DFT results

La3Lu (space group Imm2); MACE-MPA-0 (machine-learned potential); shear modulus (Hill average) 12.39 GPa; Young's modulus (Hill average) 32.88 GPa; highest zone-centre vibration of the computed cell 76.51 cm⁻¹; Poisson's ratio (Hill average) 0.327; longitudinal speed of sound in a polycrystal 2.622 km/s; transverse speed of sound in a polycrystal 1.330 km/s
CFLaY (space group R3m), superlattice period 1 + 1; PET-MAD-S 1.6 (machine-learned potential); shear modulus (Hill average) 50.86 GPa; Young's modulus (Hill average) 124.0 GPa; highest zone-centre vibration of the computed cell 424.3 cm⁻¹
PbSnSSe (space group Pmm2); MACE-MPA-0 (machine-learned potential); shear modulus (Hill average) 13.23 GPa; Young's modulus (Hill average) 35.80 GPa; highest zone-centre vibration of the computed cell 160.9 cm⁻¹; Poisson's ratio (Hill average) 0.353; longitudinal speed of sound in a polycrystal 3.017 km/s; transverse speed of sound in a polycrystal 1.438 km/s
CoCu (space group P4/nmm), superlattice period 2 + 2; EAM (force field); shear modulus (Hill average) 57.01 GPa; Young's modulus (Hill average) 150.0 GPa; Poisson's ratio (Hill average) 0.316; longitudinal speed of sound in a polycrystal 4.897 km/s; transverse speed of sound in a polycrystal 2.541 km/s; elastic Debye temperature 374.9 K
Ga2AsP (space group P-4m2), 3 + 3 superlattice; PET-OMat-S+D3(BJ) (machine-learned potential); shear modulus (Hill average) 43.72 GPa; Young's modulus (Hill average) 109.4 GPa; Poisson's ratio (Hill average) 0.252; Vickers hardness (empirical estimate) 6.602 GPa; longitudinal speed of sound in a polycrystal 5.274 km/s; transverse speed of sound in a polycrystal 3.039 km/s
B3 AlSb; DFT-PBE; shear modulus (Hill average) 29.08 GPa; Young's modulus (Hill average) 73.04 GPa; elastic constant C11 77.15 GPa; elastic constant C12 36.21 GPa; elastic constant C44 36.79 GPa [measured: shear modulus 31.9 GPa, Young's modulus 83 GPa (polycrystal, 298 K), C11 89.4 GPa (ZnS type, single crystal, adiabatic), C12 43.41 GPa (zinc blende, 300 K), C44 41.55 GPa (sphalerite, 300 K, ultrasonic wave propagation)]
ordered Ti3Al0.5In0.5C (space group P4/mmm), superlattice period 1 + 1; PET-OMAD-S (machine-learned potential); shear modulus (Hill average) 85.20 GPa; Young's modulus (Hill average) 214.1 GPa
HfSSe (space group P3m1), superlattice period 1 + 1; DFT (LDA); shear modulus (Hill average) 28.61 GPa; Young's modulus (Hill average) 69.25 GPa; Poisson's ratio (Hill average) 0.210
AuMgNiZn (space group P4/mmm), superlattice period 1 + 1; MACE-MPA-0 (machine-learned potential); shear modulus (Hill average) 33.41 GPa; Young's modulus (Hill average) 88.85 GPa; elastic constant C11 137.7 GPa; elastic constant C12 32.96 GPa; elastic constant C13 85.94 GPa; elastic constant C33 113.7 GPa
BaAgBi (space group P63/mmc); PET-MAD-S 1.6 (machine-learned potential); shear modulus (Hill average) 24.61 GPa; Young's modulus (Hill average) 60.51 GPa; elastic constant C11 83.59 GPa; elastic constant C12 27.59 GPa; elastic constant C13 18.05 GPa; elastic constant C33 52.28 GPa
BaHfO6PbSn (space group P4/mmm), superlattice period 2 + 2; SevenNet-0 (machine-learned potential); shear modulus (Hill average) 82.08 GPa; Young's modulus (Hill average) 208.8 GPa; elastic constant C11 279.8 GPa; elastic constant C12 89.37 GPa; elastic constant C13 88.08 GPa; elastic constant C33 284.3 GPa
Ba4BiSb (space group P4/mmm), superlattice period 2 + 2; PET-OMAD-S (machine-learned potential); shear modulus (Hill average) 13.92 GPa; Young's modulus (Hill average) 34.77 GPa; Poisson's ratio (Hill average) 0.249; longitudinal speed of sound in a polycrystal 2.685 km/s; transverse speed of sound in a polycrystal 1.553 km/s; elastic Debye temperature 147.4 K